First-principles data

Q: What does G0W0 with spin-orbit coupling give for SnTi3O8 in P-4m2?
A: The calculated band-gap energy is 3.95 eV.

Q: What does r2SCAN+rVV10 give for the (011) surface of SnGeS2 in Pmc2_1?
A: The surface energy σ is 0.41 J/m².

Q: What does HSE06 with independent particles give for ScNbO4 (scandium niobate) in I4_1/a (wavelength: 193)?
A: The optical absorption coefficient at 193 nm (HSE06 bands) is 85.45 per μm, the HSE06 high-frequency dielectric constant in the independent-particle approximation is 4.57 and the Abbe number from the HSE06 band structure is 25.3.

Task: estimate the phonons alone in PBEsol, at 300 K result for ErYSe2 in P4/mmm.
Answer: electronic mean free path ℓ at T = 300 K 3.7 nm

Q: What does r2SCAN, Reuss's bound at 300 K give for NiMgO3 in R-3?
A: The r2SCAN-calculated K_Reuss at 300 K is 176.9 GPa.

Q: What does r2SCAN+rVV10 give for NbTlSe3 in Cmc2_1?
A: The D_calc is 6.67 g cm⁻³, the signed distance to the hull of all other phases (positive above) is 57 meV/atom, the atomisation energy per atom is 4.17 eV atom⁻¹ and the density of states at the Fermi level is 0.12 per eV per atom.

Task: estimate the an independent-particle absorption spectrum (r2SCAN, shifted to HSE06's gap) result for CaO2 (calcium peroxide) in C2/c (gap: HSE06, wavelength: 589, thickness: 500).
Answer: calculated absorption onset relative to the band gap 0.23 eV, refractive index n (λ = 589 nm) 1.77 and double refraction for 589 nm light 0.205
In the lab, CaO2 (tetragonal, I4/mmm) shows a refractive index of 1.895 (at 589 nm).

Task: estimate the r2SCAN result for La2Zn17 in R-3m.
Answer: E_f -0.30 eV atom⁻¹
In experiments on La2Zn17 (R-3m), the formation enthalpy is -473.2 kJ/mol (powder, 298 K, solution calorimetry in liquid tin).

Q: What does r2SCAN give for HgTl2S4 in I-42m?
A: The D_calc is 6.51 g cm⁻³, the signed distance to the hull of all other phases (positive above) is 73 meV/atom and the atomisation energy per atom is 2.54 eV atom⁻¹.

Q: What does vdW-DF-cx give for Mo3N2 in P63/mmc?
A: The D_calc is 9.47 g cm⁻³, the signed distance to the hull of all other phases (positive above) is 2 meV/atom and the density of states at the Fermi level is 0.51 per eV per atom.

Task: estimate the r2SCAN result for Be3CoS4 in P3m1.
Answer: maximum atomic magnetic moment μ_max 2.05 μ_B, μ0M 0.00 T and lowest energy among non-FM spin configurations, referenced to FM -202 meV per magnetic atom

Q: What does r2SCAN's bands fitted to HSE06's (with spin-orbit coupling) give for BiGeTe3 in R-3 (temperature: 900, bands: hse06, carriers: holes, doping: 19)?
A: The energy gap Eg of the band structure used, at the HSE06+SOC level is 0.16 eV.